compound & space group & system & expt. & functional & cell volume per atom [Å³ per atom] \\
\hline
Sr3Ca3CoCu2Al3 & Cm & under 2 GPa pressure & - & DFT-PBEsol & 28 \\
SnHg2ZnS4 & I-42m & - & - & DFT-HSE06 & 26 \\
CaSbO2Cl & P2_1/m & (001)-plane biaxial strain: +2% & - & PET-MAD-S 1.6 (machine-learned potential) & 20 \\
BeCdHgZnS4 & Pm & - & - & DFT-r2SCAN & 21 \\
LiO & P-6m2 & - & LiO (P63/mmc): volume = 8.37 Å³/atom (diffraction) & DFT-PBEsol & 8 \\
Cu2ZrP2 & P-3m1 & - & - & r2SCAN+SOC & 15 \\
BaAgO2 & P4/mmm & - & - & r2SCANh & 17 \\
Al5AgSe8 & F-43m & - & - & SCAN+rVV10 & 22 \\
ordered Ba0.5Ca0.5Se3 & Amm2 & - & - & PET-OMat-S+D3(BJ) (machine-learned potential) & 30 \\
CuAg2Sn & I4/mmm & - & - & TM & 17 \\
KS & P6_3/mmc & - & - & PET-OMat-S (machine-learned potential) & 31 \\
ordered Sc0.25In0.25Al0.5N & P-4m2 & under 2.5 GPa pressure & - & DFT-r2SCAN & 12 \\
ZnO & P3m1 & (0001)-plane biaxial strain: -1.2% & unstrained ZnO (P63mc): volume = 11.80 Å³/atom (diffraction) & DFT-r2SCAN & 12 \\
marcasite-type NiSb2 & - & - & volume = 20.95 Å³/atom (diffraction) & DFT-r2SCAN & 21 \\
Ba6Sr2MgCa3 & Imm2 & - & - & DFT-PBEsol & 48 \\
CdZn3Te2Se2 & Amm2 & - & - & DFT-PBEsol & 26 \\